1. SrThCl6 (space group R-3), +2.25% shear strain between [11-20] and [0001]: DFT (PBEsol) lowest optical phonon at the zone centre (negative if imaginary) 47.17 cm⁻¹, mean electronic relative permittivity 2.951, long-wavelength refractive index (mean over directions) 1.718
2. Ca₃GaN (space group Pm-3m): rev-vdW-DF2 lowest optical phonon at the zone centre (negative if imaginary) 102.1 cm⁻¹
3. BaLaCu2Bi2 (space group P-3m1): optPBE-vdW density of states within about 0.2 eV of the Fermi level 0.537 states/eV per atom
4. Hf₃C₂N (space group P-3m1): DFT (r2SCAN) density of states within about 0.2 eV of the Fermi level 0.148 states/eV per atom
5. Sr₂TlIO₆ (space group R3): DFT (PBEsol) lowest optical phonon at the zone centre (negative if imaginary) 60.62 cm⁻¹, mean electronic relative permittivity 4.273, long-wavelength refractive index (mean over directions) 2.067, birefringence (extraordinary less ordinary index) -0.031
6. Li₂In₂S₃Se (space group C2): hybrid DFT (HSE06) volume 23.6 Å³/atom
7. pyrite PdSe₂, +2.25% (001) biaxial strain: optB86b-vdW volume 20.5 Å³/atom; vs measured: unstrained PdSe2 (Pbca): volume = 21.20 Å³/atom (diffraction)
8. BaSrPCl (space group R3m): DFT (r2SCAN) mean electronic relative permittivity 4.906, long-wavelength refractive index (mean over directions) 2.215
9. TiPt₂S₂Se₄ (space group Cm): rVV10 bulk modulus 43 GPa
10. BaCuSn₃ (space group I4mm), -0.5% (100) biaxial strain: DFT (PBEsol) density of states within about 0.2 eV of the Fermi level 0.270 states/eV per atom, energy relative to the unstrained cell 0.389 meV/atom, mean in-plane stress, positive in tension -0.406 GPa
11. YCdIn₂ (space group C2/m): DFT (r2SCAN) lattice constant a 6.490 Å, lattice constant b 6.518 Å, lattice constant c 4.527 Å, density 7.475 g/cm³, mean distance to the nearest neighbour 3.222 Å, mean distance from Cd to its 12 nearest neighbours 3.235 Å
12. CoAlGe (space group P4/nmm), under biaxial strain of +2% in the (110) plane, other dimensions fixed: OFR2 calculated band gap 0.00 eV
13. AlMo4 (space group I4/m): EAM (force field) elastic constant C44 80.93 GPa, Poisson's ratio (Hill average) 0.293, longitudinal speed of sound in a polycrystal 5.883 km/s, transverse speed of sound in a polycrystal 3.184 km/s, elastic Debye temperature 419.9 K
14. MgAu₂Al (space group Fm-3m): DFT (r2SCAN) energy of formation -0.49 eV/atom
15. CaAg₅Si (space group P4/mmm): DFT (r2SCAN) density of states within about 0.2 eV of the Fermi level 0.314 states/eV per atom
16. RbNaOsO₄ (space group I-4): optPBE-vdW mean electron mass 3.11 m_e
17. Lu₂S₂Te (space group Immm): LC-ωPBE calculated band gap 6.90 eV
18. Ga₆P₅As (space group P-4m2): DFT (PBEsol) calculated band gap 1.35 eV
19. Li₂ZnSiSe₂S₂ (space group C2): optPBE-vdW energy of formation -1.01 eV/atom
20. ScTaO₄ (space group P2₁/c): G0W0+BSE binding energy of the lowest direct exciton 0.474 eV, refractive index at 589 nm with excitons 2.207
21. Hg₂Cd₄SeTe₅ (space group P3m1): SOGGA volume 33.0 Å³/atom
22. β-GaS (space group P63/mmc), +3% uniaxial strain along [11-20]: r2SCAN+D3(BJ) volume 21.8 Å³/atom; vs measured: unstrained GaS (P63/mmc): volume = 21.57 Å³/atom (diffraction)
23. MgTlO₆Br (space group P312): DFT (PBEsol) bulk modulus 118 GPa
24. CoHgC₄N₄Se₃S (space group P1): DFT (r2SCAN) density 3.450 g/cm³, mean distance to the nearest neighbour 1.493 Å, lattice constant a 4.838 Å, lattice constant b 8.263 Å, lattice constant c 8.289 Å, mean distance from the Co site to its 4 nearest neighbours 1.919 Å